rhombohedral TlAuP₂(112̄0) surface (R3m), 6.1 Å thin film
functional: DFT (PBEsol)
surface formation energy: 0.27 J m⁻²

Pd3Ni (C2/c), (001) surface, 4.4 Å film
functional: DFT (PBEsol)
surface formation energy: 1.73 J m⁻²

tetragonal TaAsO₅ (P4/nmm), V(Ta)×, 28-atom simulation cell, with respect to the elemental phases
functional: DFT (PBEsol)
remark: doubtful: it includes the strain energy of another functional's geometry
formation enthalpy: 18.96 eV

Fe2PtNi9 (P-3m1)
functional: PET-OMat-S (machine-learned potential)
atomic volume: 11.4 Å^3/atom

monoclinic YSc₂InN₄ (C2/m), V(In)×, 32 atoms/cell
functional: vdW-DF-cx
remark: doubtful: the moment doesn't fit the electron count, so bands are partly filled on this k-mesh
cell spin magnetic moment: 0.767 μB
maximum spin magnetic moment on a single atom: 0.092 μB

γ-TeO₂(001) surface (P2₁2₁2₁), 17.6 Å thin film
functional: HSE06@PBE
calculated min. direct gap: 4.192 eV
expt.: bulk TeO2 (alpha-TeO2 (paratellurite), P41212): smallest direct gap 3.79 eV (powder, diffuse reflectance spectroscopy)

NbWSi4 (C2/m), (100) surface, 8.0 Å film
functional: r2SCAN meta-GGA
WF: 4.35 eV

cubic TiCo(110) surface (Pm3̄m), 12.5 Å thin film
functional: optB88-vdW
spin polarization ratio near the Fermi energy: 18.78 %
maximum spin magnetic moment on a single atom: 0.640 μB

tetragonal SnPbO₂ (P4/nmm), 2D sheet, number of layers: 3
functional: r2SCAN meta-GGA
remark: doubtful
IP: 3.46 eV

rhombohedral Ga₃AlAs₄(112̄0) surface (R3m), 4.0 Å thin film
functional: r2SCAN meta-GGA
IP: 5.55 eV

triclinic Mo₄Te₃S₅ (P1)
functional: HSE06@PBE
calculated widest band gap in the vicinity of the Fermi level: 1.038 eV
calculated HOMO-LUMO gap: 1.038 eV

Co₂Pd, film, in (001) orientation,, ~12 Å slab cut parallel to {110} of the cubic parent structure, with Mn occupying the outermost Co sites
functional: DFT (PBEsol)
electronic DOS in a window of about ±0.2 eV centered on the Fermi energy: 0.909 states/eV per atom
spin polarization ratio near the Fermi energy: -68.06 %
maximum spin magnetic moment on a single atom: 3.827 μB